rev-vdW-DF2 gives Ga2OSe2 in R-3m a theoretical energy band gap of 1.62 eV.
DFT (r2SCAN) predicts that tricobalt boride in I4/mcm has a total magnetic moment per atom of 1.11 μB per atom. As measured, Co3B (Fe3C type, Pnma) has a saturation moment per atom of 0.833 μB.
DFT (r2SCAN) predicts that LaCa3H9 in Cm has a K_0 of 48 GPa.
DFT (r2SCAN) predicts that a neutral S vacancy in Ca16NiS15 in Im-3m has a net moment change per monovacancy (ΔM_vac) of 0.00 Bohr magnetons.
DFT (r2SCAN) gives SrCa2O4 in P4/nmm a cell volume per atom of 14.0 Å³/atom.
DFT (PBEsol) predicts that Ag2Pt3P in P4_332 has a heat of formation of -0.28 eV per atom.
r2SCAN+rVV10 predicts that Sr3Hf4Zn10 in P-6m2 has a heat of formation of -0.26 eV per atom.
r2SCAN+rVV10 gives KLa2ThSb2Te2 in R-3m a cell volume per atom of 35.6 Å³/atom.
DFT (r2SCAN) gives Hf18MgN12S15 in Cm a heat of formation of -1.87 eV per atom.
the single-layer tool (HSE06, on r2SCAN+rVV10's structure) predicts that BaMg3GeBiI in P-3m1 has an E_g (HSE06, freestanding monolayer) of 0.83 eV.
DFT (r2SCAN) predicts that the (10-10) surface of Ca3Ga2Ge4O14 in P321 (remark: perhaps lowered by a distortion) has a specific surface energy of 1.28 J/m2.
the study of doping limits (r2SCAN, against HSE06's band edges) gives SnSi9 in C2/m a p-type pinning energy relative to the VBM of -0.68 eV and an E_C − E_F at the n-type doping limit of -0.82 eV.
DFT (r2SCAN) predicts that ULaO4 in I4_1/amd has a density ρ of 8.83 g/cc, an energy relative to the most stable decomposition products of 70 meV atom⁻¹ and a cohesion energy of 7.14 eV per atom.
DFT (r2SCAN) gives HfPbSrGeO6 in F-43m a vertical energy gap from the conduction band edge to the next band up of 1.87 eV, a minimum splitting between the top two valence bands near the VBM of 0.00 eV, a m_h* along the lightest direction of 1.32 m0, a highest hole effective mass in any crystal direction of 1.32 m0, an energy separation between the VBM and the opposite-spin valence band edge of 0.00 eV and a VB1–VB2 splitting at the VBM of 0.62 eV.
DFT (r2SCAN) predicts that C15 Laves phase Pd2Ba in Fd-3m has a heat of formation of -0.65 eV per atom.
hybrid DFT (HSE06) gives germanium diselenide in P-3m1 a theoretical E_g (direct) of 1.08 eV and a theoretical E_g (with SOC) of 0.33 eV. Experiment gives GeSe2 (P21/c) a band gap of 2.5 eV (crystalline). Experiment gives GeSe2 (amorphous) an optical gap of 2.18 eV (298 K, Tauc gap).
the study of a defect (r2SCAN+rVV10, against HSE06's band edges) gives P on Te's site in MgCd2ZnTe4 in I-4 a defect formation energy (DFE) with E_F at the center of the band gap, under defect-favoring growth conditions of 0.62 eV.
r2SCAN+U predicts that SnPbBaF6 in P4/nmm has a heat of formation of -3.09 eV per atom.
DFT (r2SCAN) predicts that Sr4ON in P2/m has a K_0 of 36 GPa.
DFT (r2SCAN) predicts that the (10-10) surface of Ba2Pt3Ag6Cd8 in R-3m has an E_vac − E_F of 3.63 eV.
DFT (r2SCAN) gives MgPd in P4/mmm a cell volume per atom of 15.7 Å³/atom. Experimentally, MgPd (Pm-3m) has a volume of 15.78 Å³/atom (diffraction).
DFT (r2SCAN) predicts that PbNbF6 in R-3m (remark: the magnetic order is undecided) has a largest atomic magnetic moment of 0.49 Bohr magnetons, a saturation magnetization of 0.07 T and an energy of the lowest non-ferromagnetic order relative to the ferromagnetic state of 0.0 meV per magnetic atom.
DFT (r2SCAN) gives BeSrSbH in P3m1 a density ρ of 4.74 g/cc, an energy relative to the most stable decomposition products of -89 meV atom⁻¹ and a cohesion energy of 3.34 eV per atom.
r2SCAN+rVV10 predicts that ordered CsTe0.75Se0.25 in P2/m has a cell volume per atom of 42.3 Å³/atom.